Computed values

[HSE06 hybrid DFT] MoRu2Si in P4/mmm (remark: doubtful: it includes the strain energy of another functional's geometry): formation energy per atom = -0.48 eV per atom
[DFT-LDA] HfZr2TiO8 in Imm2: theoretical E_g^dir = 2.604 eV
[MACE-MPA-0 (machine-learned potential)] Ca2O2Cl3 in C2/m, -1% uniaxial strain along [100] (remark: doubtful: it relaxed to a cell whose proportions differ from the given one's by over 8%; without LO-TO splitting): ω_max(Γ) = 1082 cm^-1
[DFT (PBEsol)] TaRu5Si4 in P4/mmm: formation energy per atom = -0.66 eV per atom
[r2SCAN+SOC] inverse perovskite Sc3InN, -3.6% uniaxial strain along [110]: cell volume per atom = 17.3 A^3/atom [measured: unstrained Sc3InN (Pm-3m): volume 17.60 Å³/atom (diffraction)]
[HSE03] α-Sn, +1.6% uniaxial strain along [001], other dimensions held: theoretical band gap E_g = 0.00 eV [measured: unstrained Sn (α, Fd-3m): band gap 0.0 eV (300 K)]
[r2SCAN meta-GGA] SrCa2LaNi in P4/mmm: density of states within about 0.2 eV of the Fermi energy = 0.716 states/eV per atom
[PET-OMat-S (machine-learned potential)] Cd3ZnTe3S in Pmm2, -2% uniaxial strain along [001]: lowest zone-center optical phonon frequency (negative if imaginary) = 31.24 cm^-1
[DFT (PBEsol)] Cs2PbCl2I2 in I4/mmm: lowest zone-center optical phonon frequency (negative if imaginary) = 23.79 cm^-1
[DFT (PBEsol)] SrSn2Te3 in P-3m1: lowest zone-center optical phonon frequency (negative if imaginary) = 49.91 cm^-1
[HSE06 hybrid DFT] GdVO4 in P4/nbm, -1% uniaxial strain along [110]: theoretical band gap E_g = 3.79 eV
[HSE06 hybrid DFT] TiCu4Al3 in I4/mmm (remark: doubtful: it relaxed to a cell whose proportions differ from the given one's by over 8%; without LO-TO splitting): ω_max(Γ) = 306 cm^-1
[DFT-LDA] AuInSn in P42/mmc: lowest zone-center optical phonon frequency (negative if imaginary) = 49.98 cm^-1
[r2SCAN meta-GGA] PtCu3 in R-3m, on the lattice of PtNi3 (remark: without LO-TO splitting): ω_max(Γ) = 281 cm^-1
[r2SCAN meta-GGA] Sc5Co4Ni in P4/mmm (remark: without LO-TO splitting): ω_max(Γ) = 304 cm^-1
[PET-OMat-S+D3(BJ) (machine-learned potential)] MgHgTe2 in P-4m2, +1% biaxial strain in the (001) plane: lowest zone-center optical phonon frequency (negative if imaginary) = 27.49 cm^-1